Relaxed structures from a DFT study of interstitial Au in MgO (Fm-3m)

They can include metastable forms and reference structures, such as a clean host or a free molecule. Learned potentials proposed many of the starting structures, and made any amorphous part.

A periodic cell (AuMg39O39, charge +1), relaxed in r2SCAN with forces of up to 0.41 eV/Å left:
79
Lattice="-6.306 4.204 6.306 -6.306 -6.306 4.204 6.306 4.204 6.306" pbc="T T T"
O -2.107 -2.124 2.087
Mg -2.043 -0.05 2.065
O 0.037 -0.006 2.073
Mg -4.713 -0.494 4.108
Mg -4.209 -4.246 4.191
O -4.226 -2.262 4.195
Mg -2.067 -2.219 4.201
O -1.771 -0.315 4.194
Mg 0.134 -0.033 4.193
Au -3.161 1.041 4.226
O 0.177 2.12 4.183
Mg 2.157 2.11 4.194
Mg -1.596 2.591 4.186
Mg -6.246 -4.234 6.258
O -4.188 -4.215 6.291
O -6.309 -2.105 6.291
Mg -4.183 -2.143 6.316
O -2.105 -2.125 6.304
O -4.283 -0.066 6.306
Mg -2.039 -0.053 6.332
Mg -6.358 0.025 6.316
O 0.035 0.012 6.306
O -6.348 2.106 6.307
Mg 0.063 2.095 6.334
O 2.116 2.093 6.295
Mg -4.277 2.157 6.328
O -2.009 2.187 6.292
Mg 2.107 4.189 6.304
O 4.189 4.199 6.316
Mg -0.073 4.212 8.333
O -4.161 -2.078 8.405
Mg -2.111 -2.084 8.402
O -8.388 -1.944 8.382
Mg -6.144 -1.943 8.383
Mg -8.402 0.04 8.389
O -6.286 0.041 8.399
Mg -4.182 0.028 8.39
O -2.113 0.023 8.381
Mg -0.016 0 8.392
Mg 2.113 2.037 8.354
Mg -6.3 2.107 8.412
O -4.192 2.106 8.372
Mg -2.108 2.115 8.377
O -0.005 2.1 8.433
O 2.009 4.118 8.383
Mg -4.192 4.206 8.386
O -2.12 4.21 8.384
O -10.51 -2.082 10.497
O -6.301 -2.099 10.452
Mg -8.42 -2.048 10.52
O -8.397 -0.013 10.498
Mg -6.29 -0.001 10.498
O -4.193 -0.025 10.51
Mg -2.126 -0.031 10.498
O -0.022 -0.043 10.489
Mg -0.163 1.941 10.507
O -6.239 2.044 10.499
Mg -4.197 2.079 10.487
O -2.146 2.076 10.482
O -4.176 4.19 10.489
Mg -2.157 4.196 10.488
O -0.178 4.183 10.495
O -2.131 6.318 10.5
Mg -0.135 6.336 10.491
O 1.769 6.616 10.495
Mg -8.42 -0.002 12.598
O -6.341 -0.016 12.583
Mg -4.259 0.04 12.57
O -2.026 0.063 12.587
Mg -6.305 2.099 12.597
O -4.201 2.12 12.586
Mg -2.127 2.149 12.564
Mg -4.194 4.202 12.594
O -2.118 4.215 12.595
Mg -2.115 6.303 12.605
O -6.375 2.157 14.695
Mg -4.242 2.215 14.688
O -4.216 4.213 14.694
Mg -6.319 2.094 16.784

A periodic cell (AuMg39O39, charge -1), relaxed in r2SCAN with forces of up to 0.33 eV/Å left:
79
Lattice="-6.306 4.204 6.306 -6.306 -6.306 4.204 6.306 4.204 6.306" pbc="T T T"
Mg -1.82 -0.264 1.839
O -2.084 -2.182 2.094
O 0.093 -0.036 2.078
Au -3.157 1.041 3.151
Mg -4.203 -4.209 4.204
O -4.235 -2.181 4.242
Mg -2.094 -2.139 4.224
Mg 0.059 -0.004 4.223
O 0.095 2.135 4.224
Mg 2.123 2.089 4.207
Mg -4.488 -0.264 4.461
O -1.788 -0.292 4.502
O -4.519 2.403 4.492
Mg -1.815 2.366 4.467
O 2.139 2.031 6.244
Mg -6.249 -4.203 6.282
O -4.199 -4.206 6.328
O -6.227 -2.024 6.312
Mg -4.214 2.124 6.338
O -2.14 -2.162 6.372
Mg -4.184 -2.143 6.363
Mg -6.359 0.023 6.353
O -4.225 -0.007 6.379
Mg -2.089 0.008 6.351
O 0.068 0.037 6.369
O -6.387 2.091 6.382
O -2.074 2.141 6.382
Mg 0.081 2.115 6.387
O 1.786 3.901 8.113
Mg -6.255 -2.053 8.381
O -4.192 -2.107 8.423
Mg -2.105 -2.106 8.402
O -8.389 -2.024 8.411
Mg -8.416 -0.001 8.405
O -6.307 -0.002 8.405
Mg -4.198 -0.001 8.404
O -2.128 -0.001 8.406
Mg -0.001 -0.001 8.405
Mg -6.256 2.05 8.43
O -0.07 2.034 8.445
O -4.192 2.104 8.387
Mg -2.106 2.103 8.41
Mg 2.087 2.052 8.415
Mg -4.184 4.214 8.4
O -2.111 4.227 8.406
Mg -0.06 4.181 8.402
O -6.387 -2.094 10.429
O -2.074 -2.144 10.431
O -4.225 0.004 10.428
O 0.067 -0.04 10.441
Mg -4.185 2.14 10.448
O -2.141 2.159 10.439
Mg -4.214 -2.127 10.472
Mg -8.429 -2.044 10.547
O -8.422 0.017 10.511
Mg -6.359 -0.026 10.457
Mg -2.09 -0.011 10.461
O -6.227 2.022 10.498
Mg -0.083 2.016 10.521
O -4.197 4.204 10.483
Mg -2.123 4.196 10.496
O -0.094 4.181 10.542
O -2.109 6.28 10.507
Mg -0.059 6.326 10.51
O -10.473 -2.034 10.567
Mg -4.492 0.263 12.345
O -1.79 0.288 12.31
Mg -8.431 0.005 12.621
O -6.403 0.02 12.575
Mg -2.094 2.136 12.587
Mg -6.388 2.184 12.595
O -4.234 2.178 12.569
Mg -4.202 4.206 12.606
O -2.115 4.184 12.606
Mg -2.123 6.245 12.57
Mg -4.218 2.149 14.702
O -6.376 2.167 14.672
O -4.18 4.203 14.711
Mg -6.225 2.087 16.73
